Computed values

formula	space group	system	theory	mean atomic volume [Å³ per atom]	measured
Ti4ZnPbC2	P-6m2	-1% uniaxial strain along [11-20]	PBE	14.8	-
simple cubic Si	-	-	r2SCAN+D3(BJ)	15.8	Si (Fd-3m): volume 20.02 Å³/atom (298 K, diffraction)